formula	symmetry	measured	method	atomic volume [Å³/atom]
BaSn3	Pm-3m	BaSn3 (P63/mmc): volume 30.93 Å³/atom (120 K, diffraction)	PBE	31
2H-SnS2	-	-	r2SCAN+rVV10	23
cubic Lu4ON3	Pm-3m	-	PBE	13
orthorhombic Cs2Ru3Rh3As5	Imm2	-	r2SCAN+rVV10	22
orthorhombic MgPtIn	Pnma	-	r2SCAN	19
beta-Li3VO4	-	volume 10.65 Å³/atom (diffraction)	r2SCAN	10
tetragonal HfMoS	P4/nmm	-	r2SCAN+rVV10	17
rhombohedral Ba2Rh3Ir	R-3m	-	PBEsol	20
orthorhombic ThOI2	Cmcm	-	r2SCAN+rVV10	34
V3Cu11Sb2	P4mm	-	LDA	12
cubic SmMgAu2	Fm-3m	-	r2SCAN	21
GeO	Pnma	-	r2SCAN+D4	16
PbZn26S27	F-43m	-	r2SCAN	20
hexagonal LaPtP	P63/mmc	-	r2SCAN	21
PdGe2Te4	R-3m	-	r2SCAN	28
rhombohedral Ba2BiInO6	R-3	-	r2SCAN	15
cubic Rb2SiCl6	Fm-3m	-	r2SCAN+rVV10	26
K2NaAlO3	Cmme	-	r2SCAN	15
tetragonal ScHfV2Si2	P4mm	-	r2SCAN	16
tetragonal Co7Al8	P4/m	-	r2SCAN	12
Li2MgCl4	Imma	-	r2SCAN+rVV10	20
cubic Li2MgPt	Fm-3m	-	PBE	15
hexagonal ScBe5	P6/mmm	-	r2SCAN	10
Hf3GeO8	I-42m	-	r2SCAN	11